DFT results

* Y2Se3 (Fddd): HSE calculated least direct gap 2.19 eV
* Ca3VN3 (Cmcm): r²SCAN density 3.20 g/cm³, energy above competing phases -38 meV/atom, cohesive energy 4.88 eV/atom
* VCr2Si (Fm-3m): r²SCAN formation energy -0.35 eV per atom
* AlVO4 (aluminium orthovanadate) (I41md): r2SCAN+rVV10 magnetic moment 0.00 μB per atom
* Lu5YCr2O12 (P1): r2SCAN+U (remark: the magnetic order is undecided) largest atomic moment 2.50 μB, magnetisation 0.27 T, lead of parallel spins over the best other order 0.0 meV per magnetic atom
* MnFeSiO4 (Ima2): r2SCAN+U density 4.59 g/cm³, energy above competing phases 39 meV/atom; vs measured: MnFeSiO4 (olivine, Pnma): density 4.249 g/cm³ (298 K, X-ray diffraction)
* KCuPd2O4 (P42/mmc): r²SCAN formation energy -0.77 eV per atom
* Sn2P2Se6 (tin hexaselenohypodiphosphate) (R-3): optB86b-vdW formation energy -0.22 eV per atom
* Lu3TlN (Pm-3m): r²SCAN density 12.24 g/cm³, cohesive energy 5.04 eV/atom, states at Fermi level 0.36 per eV per atom
* NaMoSi2O6 (C2/c): r²SCAN largest atomic moment 1.48 μB, magnetisation 0.00 T
* orthorhombic perovskite yttrium indate: r²SCAN electronic permittivity by r2SCAN 4.22
* Nd2Co2SiC (Immm): GGA-PBE formation energy -0.46 eV per atom
* ScUO4 (I41/amd): r²SCAN formation energy -3.64 eV per atom
* AlPS4 (I222): r2SCAN+rVV10 formation energy -0.68 eV per atom
* RbLuS2 (P63/mmc): r²SCAN calculated least direct gap 3.53 eV
* Y2Ni2Sn (Immm): GGA-PBE density 6.81 g/cm³, energy above competing phases 3 meV/atom, cohesive energy 4.81 eV/atom, states at Fermi level 0.72 per eV per atom
* LuMnSi (P4/nmm): r²SCAN volume 18.0 Å³ per atom; vs measured: LuMnSi (Pnma): volume 17.65 Å³/atom (diffraction)
* As2Te2Se (Cm): r²SCAN magnetic moment 0.00 μB per atom
* RbSeBr3 (P21/m): r2SCAN+rVV10 magnetic moment 0.00 μB per atom
* CsLuS2 (R-3m): r2SCANh calculated least direct gap 3.77 eV, density 5.55 g/cm³
* YbCuP (P63/mmc): r²SCAN shear modulus 60 GPa, Young's modulus 147 GPa
* LiMnGaF7 (C2): r2SCAN+U largest atomic moment 3.23 μB, magnetisation 0.00 T, lead of parallel spins over the best other order -1 meV per magnetic atom
* Bi3InSe6 (P21/m): r2SCAN+rVV10 magnetic moment 0.00 μB per atom
* La4Mg2NiAl3 (Immm): r²SCAN density 4.55 g/cm³, energy above competing phases 111 meV/atom, cohesive energy 3.74 eV/atom, states at Fermi level 0.78 per eV per atom
* Rb2VBr4F2 (I4/mmm): a test of r2SCAN+U+rVV10's magnetic order (no splitting calculated) mean altermagnetic splitting in HSE06 0.000 eV
* β-silver aluminium oxide: r²SCAN density 5.44 g/cm³, energy above competing phases 83 meV/atom, cohesive energy 5.14 eV/atom
* LaHfSbO6 (P-6c2): HSE calculated least direct gap 5.22 eV
* chalcopyrite cadmium germanium diphosphide: r2SCAN+rVV10 formation energy -0.16 eV per atom; vs measured: formation enthalpy -97.2 kJ/mol
* Ba2CdTeO6 (Fm-3m): GGA-PBE volume 15.2 Å³ per atom
* O1-cobalt(IV) oxide (P-3m1), u: 12.0, double counting: following, kelvin: 600: PBEsol+DMFT at 600 K with U = 12 eV, paramagnetic paramagnet's gap by DMFT 0.0 eV, mass enhancement by DMFT 2.3, electronic heat capacity coefficient γ by DMFT, per formula unit 20.6 mJ/(mol K²), paramagnet's largest lasting local moment along one axis by DMFT 0.8 μB, largest instantaneous local moment along one axis by DMFT 1.60 μB
* Ta3O7F (Imm2): r²SCAN density 8.37 g/cm³, cohesive energy 7.20 eV/atom
* quadruple perovskite Cs4Bi2CdCl12: r2SCAN+rVV10 volume 31.8 Å³ per atom